potassium chromium oxide (K3CrO4) (Fmm2, orthorhombic); HSE06 hybrid DFT; computed least direct gap: 2.68 eV; density: 2.72 g/cm³; energy above competing phases: 41 meV/atom
potassium scandium oxide (KScO2) (R-3m, rhombohedral); HSE06 hybrid DFT; computed least direct gap: 5.89 eV
barium indium telluride (BaIn4Te7) (Pmn21, orthorhombic); HSE06 hybrid DFT; computed least direct gap: 1.92 eV; density: 5.22 g/cm³; energy above competing phases: 38 meV/atom
MgGeTeO6 (P-31c, trigonal); HSE06 hybrid DFT; computed least direct gap: 4.83 eV; computed band gap with spin-orbit coupling: 4.73 eV
rubidium sodium gold oxide (RbNa2AuO2) (Pnnm, orthorhombic); HSE06 hybrid DFT; computed least direct gap: 3.49 eV
Ga2Si2O7 (P21/c, monoclinic); HSE06 hybrid DFT; computed least direct gap: 5.86 eV; computed band gap with spin-orbit coupling: 5.83 eV
SmCuO2 (R-3m); HSE06 hybrid DFT (remark: 4f levels left out); computed least direct gap: 3.89 eV
Ga2SiTe (I-42d, tetragonal); HSEsol; computed least direct gap: 1.46 eV; density: 4.86 g/cm³; energy above competing phases: 29 meV/atom
Ca2Al2O5 (Ima2); HSE06 hybrid DFT; computed least direct gap: 5.30 eV
ZnGaAlS4 (I-4); HSE06 hybrid DFT; computed least direct gap: 4.08 eV; computed band gap with spin-orbit coupling: 4.05 eV
CdAs2O6 (P-31m, trigonal); HSE06 hybrid DFT; computed least direct gap: 4.64 eV
CaSiN2 (Cmce, orthorhombic); HSE06 hybrid DFT; computed least direct gap: 3.42 eV [measured: CaSiN2 (orthorhombic, Pbca): optical gap 4.16 eV (approximate value, diffuse reflection spectrum)]
MgTe (Fm-3m); HSE06 hybrid DFT; computed least direct gap: 3.10 eV [measured: MgTe (F-43m): band gap 3.6 eV]
monoclinic LaTaO4; HSE06 hybrid DFT; computed least direct gap: 5.17 eV
BaAl2Te2Se2 (Cccm, orthorhombic); HSE06 hybrid DFT; computed least direct gap: 3.38 eV
NaInO2 (R-3m); HSE06 hybrid DFT; computed least direct gap: 3.67 eV [measured: band gap 3.9 eV (powder)]
Al(SeH)Se (Pca21, orthorhombic); HSE06 hybrid DFT; computed least direct gap: 3.54 eV
rubidium indium bromide (RbInBr2) (R-3m, rhombohedral); HSE06 hybrid DFT; computed least direct gap: 3.52 eV
Li6Cu9(PO4)8 (P-1, triclinic); r2SCAN+U; computed least direct gap: 2.19 eV
post-perovskite NaMgF3; HSE06 hybrid DFT; computed least direct gap: 9.26 eV
RbTlGeS3 (C2/m); HSE06 hybrid DFT; computed least direct gap: 2.96 eV
Cd4TeSeS2 (I-4, tetragonal); HSE06 hybrid DFT; computed least direct gap: 1.68 eV; computed band gap with spin-orbit coupling: 1.55 eV
Cs2CuTaSe4 (Fddd); HSE06 hybrid DFT; computed least direct gap: 3.21 eV
scheelite-type BaMoO4 (I41/a); HSE06 hybrid DFT; computed least direct gap: 5.59 eV [measured: optical gap 4.43 eV (at an unstated temperature, by optical absorption, on a single crystal)]